r2SCAN+rVV10 gives (AsClF2)(AsCl2F) in P1 an atomic volume of 23.3 Å³ per atom. r²SCAN gives Ti2W3Ru3 in P4/mmm an atomic volume of 14.9 Å³ per atom. r²SCAN gives CaCo3Ni2 in P6/mmm an atomic volume of 13.8 Å³ per atom. r²SCAN predicts that pyrite-type PdSb2 has an atomic volume of 23.2 Å³ per atom. Measurements on it find a volume of 22.45 Å³/atom (diffraction). r2SCAN+U predicts that NaAgFe2O4 in P-3m1 has an atomic volume of 11.6 Å³ per atom. r²SCAN predicts that Na2Pb2O5 in P21/m has an atomic volume of 13.8 Å³ per atom. r2SCAN+U gives FeCrO3 in Cmc21 an atomic volume of 10.5 Å³ per atom. PBE predicts that Ga2AlS3Cl3 in P1 has an atomic volume of 28.9 Å³ per atom. r²SCAN predicts that MgTiB in P63/mmc (treated as non-magnetic) has an atomic volume of 14.5 Å³ per atom. r²SCAN predicts that MnCoPtAl in P4/nmm has an atomic volume of 13.1 Å³ per atom. r2SCAN+U predicts that Na3NiCoMnO6 in Cm has an atomic volume of 9.8 Å³ per atom. r2SCAN+rVV10 predicts that Rb2La2ZnTe5 in Cmcm has an atomic volume of 38.8 Å³ per atom. r²SCAN gives CsCoFeO4 in I-4 an atomic volume of 20.2 Å³ per atom. r²SCAN gives Sc2NbVC4 in Pmmn an atomic volume of 11.2 Å³ per atom. HSE06 gives NaRhF6 in I-4m2 an atomic volume of 15.8 Å³ per atom. PBE gives V3CrSiB4 in Pmmn an atomic volume of 9.2 Å³ per atom. r²SCAN gives Ca2ZnAl2N4 in P63/mmc an atomic volume of 12.6 Å³ per atom. r²SCAN gives Na4PdAuH4 in P4/mmm an atomic volume of 15.0 Å³ per atom. r2SCAN+rVV10 predicts that Ba4PbTe4S in R3m has an atomic volume of 39.1 Å³ per atom. r²SCAN gives Cu3Au-type Pd3Sn an atomic volume of 16.0 Å³ per atom. In experiments on it, the volume is 15.71 Å³/atom (diffraction). r2SCAN+U gives KMnMoF6 in Pmmm an atomic volume of 16.1 Å³ per atom. r2SCAN+rVV10 gives KW3Se3 in P63/m an atomic volume of 22.8 Å³ per atom. r²SCAN predicts that LiPO3 in C2/c has an atomic volume of 10.4 Å³ per atom. When LiPO3 (P21/c) is measured, the volume is 11.91 Å³/atom (diffraction). r²SCAN gives ScBe2C2 in P-3m1 an atomic volume of 9.1 Å³ per atom.